Calculated properties

RbTiBr3 (space group P63/mmc) was studied in SevenNet-0 (machine-learned potential), where its heat of formation equals -1.50 eV/atom. Within PET-OMat-S (machine-learned potential), PtVGeSi (space group P4mm) is found to have a heat of formation of -0.29 eV/atom. CoNi3 (space group P-6m2) (biaxially strained by +1.5% in the (0001) plane) was studied in N12, where its volume equals 10.6 Å^3/atom. Ir2ZnAl (space group P4/mmm) was studied in DFT (r2SCAN) (remark: doubtful), where its density of states N(E) averaged over approximately EF ± 0.4 eV equals 0.264 states/eV per atom. RuPd3 (space group Pm-3m) was studied in TM, where its density of states N(E) averaged over approximately EF ± 0.2 eV equals 1.519 states/eV per atom. Within DFT (r2SCAN), Ca2Ni6SnC (space group R-3m) (biaxially strained by -2.4% in the (0001) plane) is found to have a calculated VBM–CBM gap of 0.00 eV. Sn3Bi2Se3Te3 (space group C2/m) (+3% biaxial strain in (010), no Poisson relaxation) was studied in MACE-MPA-0 (machine-learned potential), where its ΔE vs. the undeformed cell equals 14.78 meV/atom and its average in-plane stress (tensile positive) equals 2.299 GPa. Ca4AgGeN2 (space group Amm2) was studied in MACE-MPA-0 (machine-learned potential), where its lowest ω_opt(Γ) (< 0 if imaginary) equals 66.90 1/cm. Within optPBE-vdW, FeO2Cl (space group C2/m) is found to have a net spin moment of 0.06 Bohr magnetons per atom. trimanganese silicide (space group Fm-3m) (biaxially strained by +1% in the (001) plane) was studied in MACE-MPA-0 (machine-learned potential), where its ΔE vs. the undeformed cell equals 1.419 meV/atom and its average in-plane stress (tensile positive) equals 2.082 GPa. NaBaTiBiO6 (space group F-43m) (biaxially strained by -0.5% in the (001) plane) was studied in GW (G0W0 from PBE), where its calculated Eg (direct) equals 2.541 eV. Within DFT (r2SCAN), tantalum disilicide (space group Pnma) is found to have a heat of formation of -0.36 eV/atom. Measurements on TaSi2 (P6222) find a formation enthalpy of -116 kJ/mol (298.15 K). HfMo2C2 (space group R-3m) was studied in MACE-MPA-0 (machine-learned potential), where its volume equals 12.4 Å^3/atom. Pd4CoNi4 (space group I4/mmm) was studied in DFT (r2SCAN), where its density ρ equals 10.48 g cm⁻³, its avg. NN distance rNN equals 2.500 Å, its lattice parameter a equals 7.824 Å, its unit cell dimension c equals 3.726 Å and its mean Co-site bond distance (CN = 12) equals 2.545 Å. Mg2BeCd3Se6 (space group P3m1) was studied in DFT (PBEsol), where its average electron effective mass equals 0.12 m0. Within PET-OMAD-S (machine-learned potential), ilmenite CdTiO3 (space group R-3) (at 2 GPa) is found to have a volume of 11.6 Å^3/atom. When CdTiO3 (R-3) at ambient pressure is measured, the volume is 11.85 Å³/atom (diffraction). Al3B3P4As2 (space group P3m1) was studied in DFT (LDA), where its heat of formation equals -0.18 eV/atom. Cd3Hg3S2Te4 (space group P3m1) was studied in DFT (r2SCAN), where its volume equals 32.1 Å^3/atom. Within PET-OMat-S (machine-learned potential), Fe14CoCd (space group Cmmm) (+2.4% biaxial strain in the (001) plane, other dimensions held) is found to have a ΔE vs. the undeformed cell of 14.56 meV/atom and an average in-plane stress (tensile positive) of 7.734 GPa. La2Fe2Al2C (space group C2/m) was studied in DFT (PBEsol), where its heat of formation equals -0.30 eV/atom. BaV4O6 (space group P4/mmm) (keeping the BaNb4O6 lattice) was studied in DFT (r2SCAN) (remark: doubtful), where its avg. NN distance rNN equals 2.080 Å and its first-shell ⟨d⟩ at the V site equals 2.059 Å. Within PET-OMat-S+D3(BJ) (machine-learned potential), SiSSe (space group Ima2) is found to have a volume of 25.8 Å^3/atom. Within MACE-MPA-0 (machine-learned potential), TmZnSn (space group P63/mmc) is found to have a heat of formation of -0.47 eV/atom. In7P2As3Sb2 (space group R3m) (+1% uniaxial strain along [0001]) was studied in DFT (r2SCAN), where its volume equals 29.7 Å^3/atom. Within PBEsol+DMFT, CoTeO (space group P4/nmm) is found to have a calculated VBM–CBM gap of 0.00 eV. Ti5Pb3 (space group P63/mcm) (uniaxially strained by -1.2% along [0001]) was studied in DFT (r2SCAN), where its density of states N(E) averaged over approximately EF ± 0.4 eV equals 0.939 states/eV per atom, its ΔE vs. the undeformed cell equals 1.872 meV/atom and its uniaxial normal stress (compression negative) equals -2.217 GPa. NaScO2 (space group R-3m) was studied in PBEsol+U, where its volume equals 14.0 Å^3/atom. In experiments on it, the volume is 11.77 Å³/atom (diffraction). Within DFT (PBEsol), La2Pd4Al3Si (space group P-4m2) (on the lattice of La2Pd4Ga3Si) is found to have a calculated VBM–CBM gap of 0.00 eV. Within rVV10, BaPbNCl (space group Pmm2) is found to have a lowest ω_opt(Γ) (< 0 if imaginary) of -58.28 1/cm. Within CHGNet 0.3.0 (machine-learned potential), Pb3WO6 (space group Fm-3m) (at 3 GPa) is found to have a volume of 15.7 Å^3/atom. Ti4CuNi (space group P4/mmm) was studied in EAM (force field) (remark: doubtful: it relaxed to a cell whose proportions differ from the given one's by over 8%), where its elastic stiffness constant C44 equals 79.01 GPa, its ν (Hill average) equals 0.353, its isotropic aggregate VP equals 5.414 km s⁻¹, its aggregate shear-wave velocity VS equals 2.578 km s⁻¹ and its elastic-constant Debye temperature TD equals 346.0 K. Mg5Cd3 (space group Cmmm) (keeping the Mg5Ag3 lattice) was studied in DFT (r2SCAN), where its avg. NN distance rNN equals 2.864 Å and its first-shell ⟨d⟩ at the Cd site equals 3.044 Å.